First-principles data

At the GGA-PBE level, MgCo2O4 (Pmmn) (-1.2% biaxial strain in the (100) plane) shows a volume of 9.6 Å³ per atom. According to AM05, intermetallic PtAg (P-6m2) (uniaxially strained by +1.5% along [0001]) has a volume of 15.8 Å³ per atom. In the lab, Al2ZnO4 (Fd-3m) shows a volume of 9.46 Å³/atom (diffraction). At the MACE-MPA-0 (machine-learned potential) level, gahnite (Al2ZnO4) shows a volume of 9.8 Å³ per atom. Measurements on Fe2P (P-62m) find a volume of 11.46 Å³/atom (diffraction). According to GGA-PBEsol, Fe2P (diiron phosphide) (P-62m) (without spin polarization) has a volume of 10.4 Å³ per atom. According to CHGNet 0.3.0 (machine-learned potential), La2TaAsO8 (Cm) (under biaxial strain of -1% in the (001) plane) has a volume of 13.1 Å³ per atom. At the GGA-PBE level, RbLiCu2Te2 (P-3m1) shows a volume of 24.9 Å³ per atom. In the lab, Nb2O5 (C2/c) shows a volume of 11.91 Å³/atom (diffraction). According to GGA-PBEsol, Nb2O5 (niobium(V) oxide) (P2/m) has a volume of 13.7 Å³ per atom. According to MACE-MPA-0 (machine-learned potential), tantalum molybdenum boride (TaMo2B6) (P6/mmm) has a volume of 9.0 Å³ per atom.